DFT results

PET-OMat-S (machine-learned potential) predicts that hexagonal Pd3Ni3GeSi2 in P-6, hexagonal has a bulk modulus B_0 of 173 GPa.
PBE gives rhombohedral Na2TaNbO6 in R3, rhombohedral (+0.75% biaxial strain in the (0001) plane) (remark: without LO-TO splitting) a highest optical phonon frequency at Γ of 759 cm^-1.
PBE gives trigonal InGaP2 in P3m1, trigonal a calculated E_gap of 0.5 eV. When In0.5Ga0.5P (alloy) is measured, the band gap is 1.99 eV (13 K, direct).
PBE+D3(BJ) predicts that orthorhombic AlB3N3Sb in Pmm2, orthorhombic has an E_form of -0.1 eV/atom.
EAM (force field) predicts that trigonal Ta2Ag in P-3m1, trigonal (remark: doubtful: it relaxed to a cell whose proportions differ from the given one's by over 8%) has a Hill shear modulus of 49.61 GPa, an E_VRH of 135.1 GPa, an elastic stiffness constant C11 of 240.3 GPa, an elastic stiffness constant C12 of 122.2 GPa, an elastic stiffness constant C13 of 111.3 GPa and an elastic stiffness constant C33 of 296.2 GPa.
MACE-MPA-0 (machine-learned potential) predicts that alpha-LiAlO2 in R-3m, rhombohedral (+0.75% biaxial strain in the (0001) plane) has a volume of 8 Å3/atom. In the lab, unstrained LiAlO2 (P41212) shows a volume of 10.52 Å³/atom (diffraction).
PBEsol predicts that Rb6BiAs in P4/mmm (at 4.5 GPa) has an electron band mass of 0.12 mₑ.
PBEsol gives orthorhombic HfZr3O8 in Amm2, orthorhombic an a-axis lattice constant of 3.579 Å, a b lattice parameter of 7.155 Å, a cell length c of 10.33 Å, a ρ of 7.285 g/cm3, a ⟨d_NN⟩ of 2.071 Å and a shortest Hf–X distance (X in the first shell) of 2.061 Å.
PBE0@PBE gives rhombohedral Y2O3 in R-3c, rhombohedral (on the lattice of In2O3) a calculated E_gap of 7.2 eV. Experimentally, unstrained Y2O3 (Ia-3) has a band gap of 5.6 eV (approximate).
LDA predicts that monoclinic Ta2NbN3 in Cm, monoclinic has a DOS within ~0.2 eV of E_F of 0.057 states/eV per atom.
LDA gives monoclinic TiO (-1% biaxial strain in the (001) plane) a volume of 10 Å3/atom. In experiments on unstrained TiO (C2/m), the volume is 10.80 Å³/atom (diffraction).
rev-vdW-DF2 gives trigonal TaSi3C2Ge2 in P3m1, trigonal (at 6 GPa) a DOS within ~0.2 eV of E_F of 0.441 states/eV per atom.
PET-MAD-S 1.6+D3(BJ) (machine-learned potential) gives rhombohedral TiSiC2 in R3m, rhombohedral (-2% biaxial strain in the (0001) plane) a volume of 11 Å3/atom.
PET-MAD-S 1.6 (machine-learned potential) predicts that rhombohedral CdZnS2 in R3m, rhombohedral has a volume of 22 Å3/atom.
PBE gives ZrCoBi in F-43m (remark: without LO-TO splitting) a highest optical phonon frequency at Γ of 210 cm^-1.
PBE gives WZ AlAs (on the lattice of GaAs) (remark: doubtful) an electron band mass of 0.32 mₑ. As measured, unstrained AlAs (F-43m) has an electron mass of 0.34 m_e (300 K, density-of-states, per valley).
r²SCAN gives B5N2P3 in Imm2 a calculated minimum direct band gap of 0.934 eV.
PW91 gives a 2D sheet of GeBi2Te4 (-1% uniaxial strain along a shortest lattice vector) an electron band mass of 0.13 mₑ.
PBEsol predicts that tetragonal Na2Mn2AsSb in P4mm, tetragonal (remark: not the ground state) has an a-axis lattice constant of 3.919 Å, a cell length c of 7.583 Å, a ρ of 5.027 g/cm3 and a ⟨d_NN⟩ of 2.641 Å.
PBEsol gives trigonal SnGe in P3m1, trigonal (-1.2% uniaxial strain along [0001]) (remark: doubtful) a strain energy E_s of 1.180 meV/atom.
r²SCAN gives L12 MnZn3 (on the lattice of TiZn3) a magnetization M of 0.9 μB per atom.
PBEsol gives rhombohedral Cs4BaBr6 in R-3c, rhombohedral (remark: doubtful) a m_h* (harmonic average over directions) of 3.056 mₑ.
AM05 gives cubic LaBi3 in Pm-3m, cubic (remark: without LO-TO splitting) a highest optical phonon frequency at Γ of 103 cm^-1.
LDA predicts that trigonal ZrSi3C2Ge2 in P3m1, trigonal has a volume of 15 Å3/atom.
HSE06@PBE predicts that rhombohedral InGaAl2O6 in R3, rhombohedral (+1.6% biaxial strain in the (0001) plane) has a calculated minimum direct band gap of 4.298 eV.
r²SCAN gives NbMoCu6 in P-6m2 (at 4 GPa) a relative volume variation of -2.079 %.
MACE-MPA-0 (machine-learned potential) predicts that cubic Pt3Al7 in Im-3m, cubic has a volume of 17 Å3/atom.
MS2 gives trigonal ZrSi5Ge6 in P3m1, trigonal (remark: doubtful: it includes the strain energy of another functional's geometry) an E_form of 0.1 eV/atom.
PBE+D3 predicts that rock salt MgO (at 6 GPa) has an electron band mass of 0.36 mₑ.
PBE+D3(BJ) predicts that rhombohedral Si3C in R3m, rhombohedral has a volume of 14 Å3/atom.
PBE predicts that tetragonal MgCu2 in I4/mmm, tetragonal (-3% uniaxial strain along [100]) has a calculated E_gap of 0.0 eV. When unstrained MgCu2 (Fd-3m) is measured, the band gap is 0 eV (a metal, no gap).
PBEsol gives tetragonal Hf3Zr4C2N5 in I4mm, tetragonal (+1.6% biaxial strain in the (001) plane, other dimensions held) a ⟨d_NN⟩ of 2.264 Å, a shortest C–X distance (X in the first shell) of 2.216 Å and a distance from carbon to the furthest atom in its first coordination sphere of 2.349 Å.